Simulation summary

formula; symmetry; case; method; remark; enthalpy of formation [eV/atom]; lab value
NaBiPb₂O₆; C2/m; -; LDA; doubtful: it includes the strain energy of another functional's geometry; -1.27; -
fluorite-type SiO₂; -; -; r²SCAN; -; -1.67; SiO2 (alpha, P3121): formation enthalpy -910.94 kJ/mol (298 K)
PbCd₄SSe₄; R3m; -; mBEEF; doubtful: it includes the strain energy of another functional's geometry; -0.50; -
Ag₂InGaSe₄; P-3m1; -; GGA-PBEsol; -; -0.24; -
RaHg₂P₂; P-3m1; -; GGA-PBEsol; -; -0.37; -
Na₂ScBiSe₂S₂; P2/m; -; MS2; doubtful: it includes the strain energy of another functional's geometry; -1.29; -
Ag₂AlGaSe₄; I-4; -; GGA-PBEsol; -; -0.49; -
V₂Pd₃Pt₃; Fmmm; -; r²SCAN+rVV10; -; -0.42; -
FrRb₂TaTe₄; P-42m; P222 order with 67% unlike pairs; HSE06; -; -0.88; -
Li₅NCl₂; Immm; -; GGA-PBEsol; -; -1.15; -
NiAg₃O₆; Cmmm; -; r²SCAN; doubtful; -0.12; -
Mg₅Zn₂Se₃Te₄; R3m; -; r²SCAN; -; -1.07; -
LaVO4; I41/a; -; optPBE-vdW; -; -3.28; -
Y₄In₃GaO₁₂; P-1; -; HSE06; doubtful: it includes the strain energy of another functional's geometry; -2.72; -
BaMgAu; P4/nmm; -; r²SCAN; -; -0.59; -
PbCd₂SeTe₂; P3m1; -; SevenNet-0 (machine-learned potential); -; -0.46; -
PtRh₃Al₄; Im-3m; -; OFR2; -; -1.02; -
Sc₄SeS₂; R-3m; -; mBEEF; doubtful: it includes the strain energy of another functional's geometry; -1.61; -
Cr6AlSi; P4/mmm; -; GGA-PBEsol; doubtful; -0.06; -
RuFe₃Cd₄; P4/mmm; -; LDA; doubtful: it includes the strain energy of another functional's geometry; 0.47; -
CsTaI₆; C2/m; -; LDA; doubtful: it includes the strain energy of another functional's geometry; -1.05; -
Zr₂Sn₂PtSe₁₀; P3m1; -; vdW-DF-C09; doubtful: it includes the strain energy of another functional's geometry; -0.78; -
Ta₃NbW₂C₃; P3m1; -; BEEF-vdW; -; -0.43; -
MnNi₂Al; P4/mmm; -; vdW-DF2; doubtful: it includes the strain energy of another functional's geometry; -0.36; MnNi2Al (alloy, Pm-3m): formation enthalpy -128 kJ/mol (high-temperature direct reaction calorimetry)